Cd4Zn2S3Te3 [Cm], -1% biaxial strain in the (001) plane | AM05 | computed lowest direct bandgap 0.230 eV
inverse Heusler CoFe<sub>2</sub>Ge, +2% biaxial strain in the (110) plane | WC | net spin moment 1.27 μB/atom [observed: unstrained CoFe2Ge (F-43m): saturation moment per atom = 1.35 μB (polycrystal, 5 K, SQUID magnetometry at 5 T)]
Ta3Au3Zn3Al2Ga [P-1] | BEEF-vdW (remark: doubtful: it includes the strain energy of another functional's geometry) | ΔE<sub>f</sub> -0.10 eV per atom
RuSi2 [P4/mmm] | WC | mean atomic volume 14.3 Å^3/atom
pyrochlore Lu<sub>2</sub>O<sub>7</sub>V<sub>2</sub>, spins alternating (001) planes | r²SCAN-L | net spin moment 0.00 μB/atom [observed: Lu2O7V2 (Fd-3m): net moment = 0.176 μB/atom (at 5 K, by magnetisation measurements, on a polycrystal)]
Co<sub>4</sub>Mo<sub>5</sub>Nb [P4/mmm, tetragonal] | DFT-PBEsol | largest single-site spin moment (m<sub>max</sub>) 0.709 μ_B
AsCoSc<sub>2</sub> [Amm2, orthorhombic], +2.4% biaxial strain in the (010) plane, other dimensions held | PBEsol+DMFT | largest local d moment surviving at long times in the paramagnet 0.314 μ_B | largest instantaneous d-shell magnetic moment 1.464 μ_B | ratio of the quasiparticle effective mass to the band mass 1.445
Hf2TaPtS8 [P3m1] | r²SCAN+rVV10 | c<sub>33</sub> 37.10 GPa | c<sub>44</sub> 13.11 GPa | Poisson's ratio (Voigt–Reuss–Hill average) 0.222